Calculated properties

(11-20)-oriented 2H-copper scandium oxide surface, 4.8 Å film by PBEsol -> γ_surf 1.21 J m-2
Pt2GeSi [Pmc21], substitutional Sb on the Ge site, 1 in 8 by PBE -> electronic density of states near the Fermi level (within about 0.4 eV) 0.270 states/eV per atom
CsRb5O6 [Imm2] by PBE+D3(BJ) -> polycrystalline longitudinal elastic wave velocity vl 3.153 km s⁻¹, transverse sound velocity vt of the polycrystalline aggregate 1.555 km s⁻¹, θD from elastic constants 182.8 K
Cd3SSe2 [Imm2], (010) surface, 12.7 Å film by PBEsol -> E_vac − E_CBM 4.55 eV
(110)-oriented bcc indium surface, 5.4 Å film by RPBE -> WF 3.87 eV [experiment: In (tetragonal, In type, I4/mmm): work function 4.08 eV]
VTaC2 [R-3m], substitutional Mo on the vanadium site, 25% Mo by r²SCAN -> electronic density of states near the Fermi level (within about 0.4 eV) 0.397 states/eV per atom
HfSi2N4 [Pm], neutral N vacancy (site 2 of 8), 28-atom cell, from the pure elements by PET-OMat-S (machine-learned potential) -> energy of formation 3.21 eV
karrooite (magnesium dititanate) by PBE -> length of lattice vector a 3.758 Å, length of lattice vector b 9.821 Å, lattice constant c 10.12 Å, density 3.558 g/cm³, nearest-neighbor distance averaged over all atoms 1.902 Å, minimum distance between any two atoms 1.816 Å [experiment: a = 3.745, b = 9.749, c = 9.991 Å (powder XRD, on the paper's own axes), density 3.58 g/cm³]
GaAl3N4 [Pm], substitutional O on the N site (site 2 of 4), 1 in 16 by r²SCAN -> length of lattice vector a 5.068 Å, length of lattice vector b 3.108 Å, lattice constant c 5.440 Å, doped-site bond distance d_avg, averaged over the 4 nearest neighbours 1.980 Å, volume change per atom 0.602 %
(100)-oriented In3As2Sb surface [I-4m2], 6.6 Å film by SCAN (remark: doubtful: it includes the strain energy of another functional's geometry) -> γ_surf 0.54 J m-2
(010)-oriented monoclinic lanthanum borate surface, 5.1 Å film by r²SCAN -> ionization potential 6.81 eV
(110)-oriented chalcopyrite copper indium diselenide surface [I-42d], 8.3 Å film by SevenNet-l3i5+D3(BJ) (machine-learned potential) -> γ_surf 0.55 J m-2
InBP2 [R3m] by PBE -> electronic density of states near the Fermi level (within about 0.4 eV) 0.094 states/eV per atom
WVS4 [C2/m], 2D sheet, 1 layer by PET-MAD-S 1.6 (machine-learned potential) (remark: doubtful: it includes the strain energy of another functional's geometry) -> E_f -0.98 eV atom⁻¹
alpha-tin monoxide by PBE+D3(BJ) -> electronic density of states near the Fermi level (within about 0.4 eV) 0.044 states/eV per atom, Hill shear modulus 25.82 GPa, E_VRH 63.95 GPa, single-crystal elastic constant C11 92.05 GPa, single-crystal elastic constant C12 81.48 GPa, single-crystal elastic constant C13 13.18 GPa
(11-20)-oriented CsKPtCl3Br3 surface [R3m], 15.0 Å film by PET-OMAD-S (machine-learned potential) -> γ_surf 0.07 J m-2